With PBE, we obtain for Hf2V2GeSi in P4mm a mean atomic volume of 16.3 Å^3/atom.

In the lab, SiO2 (C2221) shows a volume of 15.08 Å³/atom (diffraction). With rigid-ion Morse (force field), we obtain for orthorhombic tridymite (silicon dioxide) in C222_1 a mean atomic volume of 15.2 Å^3/atom.

With PBE, we obtain for tetragonal In3Ga2P5 in I-4m2 (+2.4% uniaxial strain parallel to [100]) a mean atomic volume of 24.4 Å^3/atom.

With PET-OMat-S (machine-learned potential), we obtain for orthorhombic CoNi3Si8 in Pmmm ((001)-plane biaxial strain: +0.75%) a mean atomic volume of 13.2 Å^3/atom.